Calculated properties

1. ZrTe2S6 (space group C2/m, monoclinic), -2% biaxial strain parallel to (001): r2SCAN0 calculated band gap 2.1 eV
2. HfBaN2 (space group P4/nmm, tetragonal): HSE06 hybrid DFT (remark: doubtful: the pseudopotential, basis or grid may have caused an error) calculated band gap 2.0 eV [lab value: band gap = 2.17 eV (polycrystal, optical absorption edge)]
3. TiCs2Br5I (space group I4mm, tetragonal): r2SCANh+SOC calculated band gap 1.9 eV
4. indium(III) telluride (space group R-3c, rhombohedral), with the lattice vectors of Sc2Te3: HSE06 hybrid DFT calculated band gap 0.0 eV [lab value: unstrained In2Te3 (F-43m): band gap = 1.0 eV (298 K)]
5. BiSc4Ag2AsSe4 (space group C222, orthorhombic): HSE06 hybrid DFT calculated band gap 2.0 eV
6. ordered Cd0.2Zn0.8Se0.8Te0.2 (space group R3m, rhombohedral), external pressure of 2 GPa: DFT (PBEsol) calculated band gap 0.0 eV
7. Ga4As2BiP (space group I-4, tetragonal): HSE06 hybrid DFT calculated band gap 0.7 eV
8. Sc2InYN4 (space group R3m): r2SCAN0 calculated band gap 2.7 eV
9. ordered Ga0.75Al0.25P0.5Sb0.5 (space group R3m, rhombohedral), under uniaxial strain of -1.2% in the [11-20] direction: HSE06 hybrid DFT calculated band gap 0.2 eV
10. HfCuAgSe3 (space group Cmcm, orthorhombic): HSE06 hybrid DFT calculated band gap 1.0 eV
11. La6Sb2BiAs3 (space group C2, monoclinic): r2SCAN+SOC calculated band gap 0.0 eV
12. SnSr2S3Se (space group Ama2, orthorhombic): evGW0@r2SCAN calculated band gap 4.0 eV
13. ordered Hf0.6Zr0.4S0.2Se1.8 (space group P3m1, trigonal): DD-r2SCANH calculated band gap 1.1 eV
14. orthorhombic osmium diboride (space group Pmmn, orthorhombic), external pressure of 6 GPa: HSE06 hybrid DFT calculated band gap 0.0 eV [lab value: OsB2 (orthorhombic, Pmmn) at ambient pressure: band gap = 0 eV (metallic, no gap)]
15. BaAuNaTeSe (space group P2, monoclinic): HSE06 hybrid DFT calculated band gap 2.7 eV
16. ordered Mg0.5Cd0.5Te (space group Pmn21, orthorhombic): TASK calculated band gap 2.9 eV